[HSE06 hybrid DFT] Co3In2B2 [Cmmm] (remark: doubtful): V/N = 12.1 Å3/atom
[TASK] YHfNO2 [I212121], at 10 GPa: electron effective mass m* = 0.58 mₑ
[GW (G0W0 from PBE)] Pb4Ga4GeS12 [#114]: calculated bandgap = 2.93 eV; vs experiment: band gap 2.35 eV (optical spectrum)
[rVV10] HfSnMgN [#63]: V/N = 21.5 Å3/atom
[r2SCAN meta-GGA] Co2PtPdSi2 [#115]: theoretical density = 9.685 g cm⁻³, mean distance to the closest neighbouring atom = 2.365 Å, lattice parameter a = 3.864 Å, lattice parameter c = 5.460 Å, mean bond length between the Pd site and its 4 nearest neighbours = 2.369 Å
[HSE06 hybrid DFT] Ta2Mn4GeSi [#123] (remark: doubtful: it relaxed to a cell whose proportions differ from the given one's by over 8%): magnetic moment = 1.43 μB per atom
[RPA@r2SCAN] CaGeS2O8 [#166]: ΔEf = -1.71 eV per atom
[DFT (PBEsol)] Mn23C6 [#225], under an applied pressure of 3 GPa (remark: doubtful): density of electronic states g(E) within roughly 0.4 eV on either side of the Fermi level = 1.119 states/eV per atom, spin polarization P close to the Fermi level = 6.23 %, maximum local spin moment = 1.690 μ_B
[r2SCAN meta-GGA] YScSe [P4/nmm], -0.8% biaxial strain in the (001) plane: lattice parameter a = 4.010 Å, lattice parameter c = 8.085 Å, theoretical density = 5.437 g cm⁻³, mean distance to the closest neighbouring atom = 2.894 Å, minimum first-shell distance around Sc = 2.835 Å, first-shell Sc bond distance (max.) = 2.882 Å
[DFT-LDA] TaMoRuIr5 [#25] (remark: doubtful: it includes the strain energy of another functional's geometry): ΔEf = -0.45 eV per atom
[r2SCAN meta-GGA] Sr2SnO4 [P21/c]: V/N = 16.5 Å3/atom
[DFT (PBEsol)] D019 Fe3Ga [P63/mmc]: density of electronic states g(E) within roughly 0.2 eV on either side of the Fermi level = 0.759 states/eV per atom, spin polarization P close to the Fermi level = 8.75 %, maximum local spin moment = 2.145 μ_B, magnetocrystalline anisotropy K per atom (K > 0 for an easy axis) = -0.157 meV per atom, E_MCA/V (easy axis positive) = -2.173 MJ/m³, orbital moment of the most magnetic element = 0.051 μ_B; vs experiment: Fe3Ga (Fm-3m): ordered moment 1.7 μB (for Fe)
[rSCAN] NbRh2 [#227], keeping the NbCo2 lattice: density of electronic states g(E) within roughly 0.2 eV on either side of the Fermi level = 1.090 states/eV per atom
[r2SCAN meta-GGA] Sc2InO [#166], under an applied pressure of 1.5 GPa: V/N = 16.6 Å3/atom
[r2SCAN+rVV10] MnZn4Cd2 [#139] (remark: not the ground state): V/N = 17.2 Å3/atom
[DFT-LDA] FeAu4PdSb [#123] (remark: not the ground state; doubtful: it includes the strain energy of another functional's geometry): ΔEf = 0.18 eV per atom
[PET-OMat-S (machine-learned potential)] Mg2ZrHfN4 [#10]: V/N = 11.5 Å3/atom
[HSE06 hybrid DFT] LaIrBiO6 [#163]: calculated bandgap = 0.00 eV
[HSE06 hybrid DFT] Nb4Zn3 [#191]: ΔEf = -0.14 eV per atom
[HSE06 hybrid DFT] Ti6PtIn [Pm-3], at 6 GPa: calculated bandgap = 0.00 eV
[HSE06 hybrid DFT] Hg2Cd6S7Se [#156], +2% (11-20) biaxial strain, out-of-plane dimension fixed: calculated bandgap = 1.16 eV
[r2SCAN meta-GGA] uranium diarsenide (UAs2) [#62]: ΔEf = -0.87 eV per atom; vs experiment: UAs2 (P4/nmm): formation enthalpy -251 kJ/mol (298 K)
[DFT (PBEsol)] Co3PtPdNi7 [#69]: magnetic moment = 0.91 μB per atom
[HSE06 hybrid DFT] Ta2W3Mo4 [#164]: calculated bandgap = 0.00 eV